{"formula": "Hf2ZrS4Se2", "case": "2D form, uniaxial strain εxx = +1.6%, x ∥ shortest lattice vector", "xc": "HSE06@PBE", "ionisation energy [eV]": 6.6}
{"formula": "MgZnO2", "sg": "No. 156", "case": "(0001)-plane biaxial strain: -1%", "xc": "DFT-PBEsol", "electron band mass [m_e]": 0.27}
{"formula": "Sn3C2Ge", "sg": "No. 119", "case": "[110] axis strained by +1.5%, remaining dimensions unchanged", "xc": "RPBE", "remark": "doubtful", "electronic DOS in a window of about ±0.2 eV centered on the Fermi energy [states/eV per atom]": 0.125}
{"formula": "AlYO3", "sg": "P3m1", "case": "at 2 GPa", "xc": "PET-OMAD-S+D3(BJ) (machine-learned potential)", "V/N [Å^3/atom]": 11, "measured": "AlYO3 (P63/mmc) at ambient pressure: volume = 12.34 Å³/atom (diffraction)"}
{"formula": "In2GaAl3N3As3", "sg": "No. 8", "xc": "DFT (LDA)", "electronic DOS in a window of about ±0.4 eV centered on the Fermi energy [states/eV per atom]": 0.108}
{"formula": "Cd2MgS3", "sg": "P3m1", "case": "+2.4% biaxial strain in the (0001) plane", "xc": "WC", "electron band mass [m_e]": 0.15}
{"formula": "Sr2SnGeF8", "sg": "No. 99", "xc": "mBJ", "calculated E_gap [eV]": 4.6}
{"formula": "pre-perovskite PbTiO3", "xc": "DFT-PBEsol", "cell length a [Å]": 12.38, "lattice parameter c [Å]": 3.777, "ρ [g/cm3]": 6.954, "mean NN distance [Å]": 1.916, "shortest center-to-vertex distance in the Ti coordination polyhedron [Å]": 1.773, "longest center-to-vertex distance in the Ti coordination polyhedron [Å]": 1.951, "measured": "a = 12.385, c = 3.82 Å (293 K, diffraction); PbTiO3 (P4mm): density = 7.9 g/cm³ (single crystal)"}
{"formula": "Zn2As3I", "sg": "No. 15", "xc": "HSE06@PBE", "calculated min. direct gap [eV]": 1.860}
{"formula": "Hf5SiN8", "sg": "No. 166", "xc": "DFT-PBE", "V/N [Å^3/atom]": 13}
{"formula": "LaIn3", "sg": "No. 221", "xc": "LDA+SOC", "electronic DOS in a window of about ±0.2 eV centered on the Fermi energy [states/eV per atom]": 0.526}
{"formula": "Mg2SO", "sg": "No. 123", "case": "(001)-plane biaxial strain: -1%", "xc": "DFT-PBEsol", "V/N [Å^3/atom]": 14}
{"formula": "Ca2NH", "sg": "P-6m2", "case": "at 6 GPa", "xc": "DFT-PBEsol", "V/N [Å^3/atom]": 16, "measured": "Ca2NH (Fd-3m) at ambient pressure: volume = 16.28 Å³/atom (293 K, diffraction)"}
{"formula": "Ag2PdO2", "sg": "Immm", "case": "at 4 GPa", "xc": "WC", "calculated E_gap [eV]": 0.0}
{"formula": "WReTe4", "sg": "No. 187", "xc": "rev-vdW-DF2", "magnetization M [μB per atom]": 0.1}
{"formula": "GeGa2Se4", "case": "2D form", "xc": "DFT (LDA)", "electronic DOS in a window of about ±0.2 eV centered on the Fermi energy [states/eV per atom]": 0.178}
{"formula": "FePd3Cu3Al", "sg": "No. 115", "xc": "SCAN", "magnetization M [μB per atom]": 0.5}
{"formula": "LiOH", "sg": "No. 160", "case": "[0001] axis strained by -4.5%, remaining dimensions unchanged", "xc": "DFT-PBE", "strain energy per atom [meV per atom]": 5.070, "σ (uniaxial, tension positive) [GPa]": -4.701}
{"formula": "VSeO5", "sg": "Pnma", "case": "on the lattice of SnSeO5", "xc": "DFT-r2SCAN", "remark": "doubtful", "electronic DOS in a window of about ±0.4 eV centered on the Fermi energy [states/eV per atom]": 0.193, "spin polarization near the Fermi level [%]": 99.99}
{"formula": "Bi2Se2Te", "case": "2D form, isotropic in-plane strain of +2%", "xc": "DFT-r2SCAN", "remark": "without LO-TO splitting", "top zone-centre optical mode [cm^-1]": 163}
{"formula": "AlB3N4", "sg": "No. 187", "xc": "r2SCAN+D4", "V/N [Å^3/atom]": 11}
{"formula": "EuMnSb2", "sg": "No. 139", "xc": "DFT-PBE", "remark": "not the ground state; doubtful", "electronic DOS in a window of about ±0.2 eV centered on the Fermi energy [states/eV per atom]": 1.102, "spin polarization near the Fermi level [%]": 35.59}
{"formula": "Ta2Nb3As5", "sg": "C2/m", "xc": "DFT-PBEsol", "V/N [Å^3/atom]": 18}
{"formula": "Ga3AlP4", "sg": "Amm2", "xc": "r2SCAN+D3(BJ)", "calculated min. direct gap [eV]": 1.990}
{"formula": "Pb2AsTaO6", "sg": "Pmm2", "case": "on the lattice of Pb2SbTaO6", "xc": "DFT-PBE", "electron band mass [m_e]": 0.40}
{"formula": "Sn9Si7", "sg": "Cmm2", "case": "-0.8% biaxial strain in the (001) plane", "xc": "MACE-MPA-0 (machine-learned potential)", "strain energy per atom [meV per atom]": 0.774, "average in-plane stress (σxx + σyy)/2 (tensile > 0) [GPa]": -0.553}
{"formula": "ScInN2", "sg": "R-3m", "case": "at 4 GPa", "xc": "DFT-PBE", "softest optical mode frequency at q = 0 (negative if unstable) [cm^-1]": 133.0, "mean high-frequency relative permittivity": 9.086, "static refractive index n(0) averaged over directions": 3.014, "Δn (ne − no)": -0.074}
{"formula": "Sc3BiO6", "sg": "No. 155", "case": "ordered, space group R3, 38% unlike pairs", "xc": "DFT-PBE", "remark": "doubtful: it includes the strain energy of another functional's geometry", "E_f [eV atom⁻¹]": -2.9}
{"formula": "Cu", "sg": "Fm-3m", "xc": "DFT-PBE", "remark": "doubtful", "ρ [g/cm3]": 8.735, "measured": "density = 8.93 g/cm³ (wire)"}
{"formula": "PbCNi3", "sg": "No. 221", "case": "with the lattice vectors of MgCNi3", "xc": "DFT (LDA)", "electronic DOS in a window of about ±0.2 eV centered on the Fermi energy [states/eV per atom]": 0.520, "isotropic shear modulus μ (Hill approximation) [GPa]": 83.07, "E_VRH [GPa]": 229.1, "C11 [GPa]": 504.0, "C12 [GPa]": 222.2, "C44 [GPa]": 57.47}
{"formula": "Sr2IrCoO6", "sg": "P-1", "xc": "DFT-r2SCAN", "magnetization M [μB per atom]": 0.0}
{"formula": "AlTaO4", "sg": "P-4m2", "xc": "GW (G0W0 from PBE)", "calculated E_gap [eV]": 4.7}